langasite-type Ba3Fe3O14Si2Ta
functional: DD-r²SCANH
remark: not the ground state
calculated maximum gap around the Fermi energy: 5.022 eV
calculated energy separation between the highest filled and lowest empty states: 5.022 eV
max. atomic spin moment ms: 4.066 Bohr magnetons

6H-silicon carbide, Nb-on-Si substitution (site 2 of 3), substituted fraction x = 1/24
functional: HSE06
remark: doubtful: a hybrid seldom loses a moment, so this one has probably kept a false state from its start
calculated maximum gap around the Fermi energy: 2.516 eV
calculated energy separation between the highest filled and lowest empty states: 0.000 eV
net spin magnetization integrated over the cell: 0.000 Bohr magnetons
max. atomic spin moment ms: 0.000 Bohr magnetons
measured: undoped SiC (6H, P63mc): band gap 3.03 eV

monoclinic barium carbonate, Ge-on-C substitution, substituted fraction x = 1/8
functional: PBEsol
calculated maximum gap around the Fermi energy: 2.807 eV
calculated energy separation between the highest filled and lowest empty states: 2.807 eV

Cd2MgTe4Zn in R3m
functional: HSE06
calculated maximum gap around the Fermi energy: 1.851 eV
calculated energy separation between the highest filled and lowest empty states: 1.851 eV

GaO6ScZn3 in R3m, neutral Zn vacancy (site 3 of 3), cell size N_atoms = 33
functional: HSE06
calculated maximum gap around the Fermi energy: 2.256 eV
calculated energy separation between the highest filled and lowest empty states: 0.429 eV
net spin magnetization integrated over the cell: 2 Bohr magnetons
max. atomic spin moment ms: 0.672 Bohr magnetons

F5MnSc in C2/c
functional: r²SCAN
calculated maximum gap around the Fermi energy: 3.469 eV
calculated energy separation between the highest filled and lowest empty states: 3.469 eV

Hf2LaNaO6 in Imm2
functional: r²SCAN+D3(BJ)-ATM
calculated maximum gap around the Fermi energy: 4.691 eV
calculated energy separation between the highest filled and lowest empty states: 4.691 eV

Cl2CrF in Immm
functional: r²SCAN+rVV10
calculated maximum gap around the Fermi energy: 2.269 eV
calculated energy separation between the highest filled and lowest empty states: 2.269 eV

HfS3Se3Sn2, Pb-on-Sn substitution (next to 4 S and 2 Se) in a sheet, doped with 16.7% lead
functional: r²SCAN
calculated maximum gap around the Fermi energy: 0.503 eV
calculated energy separation between the highest filled and lowest empty states: 0.503 eV

LaGaSe2 in Pm, Te substituting for Se (next to 1 Ga), 12.5% Te
functional: AM05
calculated maximum gap around the Fermi energy: 0.455 eV
calculated energy separation between the highest filled and lowest empty states: 0.455 eV

perovskite LaNO2Zr
functional: HSE06
calculated maximum gap around the Fermi energy: 2.846 eV
calculated energy separation between the highest filled and lowest empty states: 2.846 eV
measured: band gap 2.8 eV

CuSi2P3 in Cc
functional: HSE06
calculated maximum gap around the Fermi energy: 0.978 eV
calculated energy separation between the highest filled and lowest empty states: 0.978 eV

3R-CuLaO2, vanadium-on-Cu substitution, substituted fraction x = 1/8
functional: HSE06
calculated maximum gap around the Fermi energy: 1.161 eV
calculated energy separation between the highest filled and lowest empty states: 1.161 eV
net spin magnetization integrated over the cell: 2 Bohr magnetons

TaPO5 in P4/nmm
functional: GW (G0W0 from r²SCAN)
calculated maximum gap around the Fermi energy: 6.097 eV
calculated energy separation between the highest filled and lowest empty states: 6.097 eV

As2Ga3Sb in P-4m2, neutral Sb on the As site (site 3 of 3), cell size N_atoms = 24
functional: HSEsol
calculated maximum gap around the Fermi energy: 0.719 eV
calculated energy separation between the highest filled and lowest empty states: 0.719 eV

cubic cadmium selenide in F-43m, Te-on-Cd substitution, doped with 25% tellurium
functional: HSEsol
calculated maximum gap around the Fermi energy: 1.172 eV
calculated energy separation between the highest filled and lowest empty states: 1.172 eV
measured: undoped CdSe (zincblende, F-43m): band gap 1.7 eV (300 K)

Ca3I16Mn6S2 in P1, two widely spaced dopants
functional: BEEF-vdW
calculated maximum gap around the Fermi energy: 0.629 eV
calculated energy separation between the highest filled and lowest empty states: 0.000 eV

CdI2-type silicon disulfide, Fe-on-Si substitution, substituted fraction x = 1/9
functional: HSE06+D3(BJ)
remark: doubtful
calculated maximum gap around the Fermi energy: 1.425 eV

perovskite YGaO3 in Pnma, Al substituting for Ga, 1 in 8
functional: r²SCAN0
calculated maximum gap around the Fermi energy: 7.567 eV
calculated energy separation between the highest filled and lowest empty states: 7.567 eV

BaCu2O2 in I41/amd, K substituting for Ba, 1 in 6
functional: LDA+U
calculated maximum gap around the Fermi energy: 2.093 eV
calculated energy separation between the highest filled and lowest empty states: 0.000 eV

selenium(IV) oxide in Pmc2_1, Ga-on-Se substitution (site 2 of 2), substituted fraction x = 1/8
functional: HSE03
remark: doubtful
calculated maximum gap around the Fermi energy: 2.906 eV

Ba4I5P in P-1
functional: revPBE0
calculated maximum gap around the Fermi energy: 3.220 eV
calculated energy separation between the highest filled and lowest empty states: 3.220 eV

GaAl5Sb6 in R3
functional: optB88-vdW
calculated maximum gap around the Fermi energy: 0.819 eV
calculated energy separation between the highest filled and lowest empty states: 0.819 eV

BS18Zn17 in R3m
functional: HSE06
calculated maximum gap around the Fermi energy: 3.226 eV
calculated energy separation between the highest filled and lowest empty states: 0.000 eV

alpha-lithia, Cd-on-Li substitution, doped with 3.85% cadmium
functional: revM11
remark: doubtful: the cells may differ in a second way, such as a distortion that only some of them made, so their differences needn't come from the stated change
calculated maximum gap around the Fermi energy: 6.033 eV
calculated energy separation between the highest filled and lowest empty states: 6.033 eV
measured: undoped Li2O (Fm-3m): band gap 8.0 eV (single crystal)

rhombohedral barium titanium oxide in R3m, Pt-on-Ti substitution, substituted fraction x = 1/9
functional: r²SCAN
calculated maximum gap around the Fermi energy: 2.337 eV
calculated energy separation between the highest filled and lowest empty states: 2.337 eV
measured: undoped BaTiO3 (P4mm): band gap 3.1 eV (bulk)

α-BaZrP2O8 in C2/m
functional: HISS
calculated maximum gap around the Fermi energy: 7.155 eV
calculated energy separation between the highest filled and lowest empty states: 7.155 eV

Al7As6Sb in R3m, neutral H interstitial, 42-atom cell
functional: MS1
calculated maximum gap around the Fermi energy: 1.099 eV
calculated energy separation between the highest filled and lowest empty states: 0.000 eV

Ba4Zr3O10 in I4/mmm, Cs substituting for Ba (9-fold site), 1 in 8
functional: HSE06
calculated maximum gap around the Fermi energy: 3.775 eV
calculated energy separation between the highest filled and lowest empty states: 0.000 eV
net spin magnetization integrated over the cell: 1 Bohr magnetons
max. atomic spin moment ms: 0.467 Bohr magnetons

Br3CsK2 in P-3m1, neutral Cs vacancy, cell size N_atoms = 24
functional: revTPSS
calculated maximum gap around the Fermi energy: 4.862 eV
calculated energy separation between the highest filled and lowest empty states: 0.000 eV

Ga2Al2P3Sb in P3m1
functional: r²SCAN+D4
calculated maximum gap around the Fermi energy: 0.205 eV
calculated energy separation between the highest filled and lowest empty states: 0.205 eV

GeS2 in Fdd2, Fe substituting for Ge (site 1 of 2), 1 in 12
functional: DD-RSH-CAM
calculated maximum gap around the Fermi energy: 2.212 eV
calculated energy separation between the highest filled and lowest empty states: 2.212 eV
net spin magnetization integrated over the cell: 4 Bohr magnetons
max. atomic spin moment ms: 4.218 Bohr magnetons
measured: undoped GeS2 (amorphous, glass): optical gap 3.2 eV (approximate)